Calculated properties

| formula | symmetry | case | method | remark | result | measured |
|---|---|---|---|---|---|---|
| Ga5AlP4As2 | #156 | - | WC | doubtful: it includes the strain energy of another functional's geometry | heat of formation -0.23 eV/atom | - |
| InGa2Sb3 | I-4m2 | - | LDA | - | min. optical phonon freq. at Γ (imag. as negative) 43.45 cm⁻¹ | - |
| lanthanum disilicate | #227 | -2.4% uniaxial strain along [001] | r²SCAN+rVV10 | - | volume per atom 11.2 Å³ per atom | unstrained La2Si2O7 (P-1): volume 13.17 Å³/atom (diffraction) |
| B20 CoSi | P213 | -0.5% biaxial strain in the (001) plane | PBEsol | - | volume per atom 10.6 Å³ per atom | - |
| Sc3BSn | #221 | on the lattice of Sc3BPb | PBEsol | - | nearest-neighbor distance averaged over all atoms 2.504 Å; average of the 12 shortest interatomic distances from the Sn site 3.270 Å | - |
| TaNbW2Se8 | Pm | - | PET-OMAD-S (machine-learned potential) | - | compression modulus 87 GPa | - |
| MgZn4O5 | R3m | - | PBE | - | volume per atom 12.3 Å³ per atom | - |
| NbMoS3Se | #156 | at 6 GPa | r²SCAN+D3(BJ) | - | volumetric strain -8.484 % | - |
| M'-LuTaO4 | P2/c | +0.5% uniaxial strain along [010] | LAK | - | conduction-band effective mass 2.11 mₑ | - |
| WSSe | - | 2D form, +0.8% biaxial strain in its plane | Stillinger-Weber (force field) | - | elastic strain energy 1.800 meV atom⁻¹; average in-plane stress (tensile positive) 1.181 N/m | - |
| SrFeNO2 | #123 | at 5 GPa | PBE | - | computed energy gap 0.00 eV | - |
| cubic perovskite SrNbO3 | - | -2.25% biaxial strain in the (001) plane, other dimensions held | MACE-MPA-0 (machine-learned potential) | - | elastic strain energy 20.21 meV atom⁻¹; mean biaxial stress (tension positive) -11.49 GPa | - |
| rock-salt calcium telluride | - | - | PET-MAD-S 1.6+D3(BJ) (machine-learned potential) | - | volume per atom 31.9 Å³ per atom | volume 31.93 Å³/atom (diffraction) |
| TaVO4 | #65 | - | LDA | - | heat of formation -3.10 eV/atom | - |
| TaNb2P3 | P-3m1 | - | PBE | - | heat of formation -0.59 eV/atom | - |
| FeS | P4/nmm | +0.8% biaxial strain in the (001) plane | r²SCAN+rVV10 | - | computed energy gap 0.00 eV | unstrained FeS (phase not stated): band gap 0.1 eV |
| calcium carbonate | #62 | - | SCAN | doubtful | direction-averaged hole mass m_h (harmonic mean) 2.769 mₑ | - |
| B2 CuPd | #221 | -1% biaxial strain in the (001) plane | PBEsol | - | mean magnitude of the group velocity on the Fermi surface 3.664 10⁵ m/s; elastic strain energy 0.813 meV atom⁻¹; mean biaxial stress (tension positive) -0.840 GPa | - |
| ordered Nb0.4Ta0.6C | #12 | - | PET-MAD-S 1.6 (machine-learned potential) | - | shear modulus (VRH average) 125.7 GPa; E_Hill 320.7 GPa; ν_VRH 0.275; aggregate compressional wave velocity V_P 5.883 km s⁻¹; v_t (polycrystal) 3.276 km s⁻¹; Debye temperature derived from elastic moduli 485.8 K | - |
| TiNb3Al2C2 | #156 | - | PBEsol | - | volume per atom 14.1 Å³ per atom | - |
| Cd3SeTe2 | #8 | - | PBE0@PBE | - | computed energy gap 1.97 eV | - |
| ordered Sc0.5In0.5N | #156 | - | PBE | - | conduction-band effective mass 0.21 mₑ | - |
| ordered Hf0.25Ti0.75O2 | #71 | +1.5% uniaxial strain along [010] | PBE | doubtful | conduction-band effective mass 1.07 mₑ | - |
| ordered Hf0.5Zr0.5S2 | - | 2D form, +1% uniaxial strain in its plane, at right angles to a shortest lattice vector | WC+SOC | - | computed smallest direct gap 1.107 eV | - |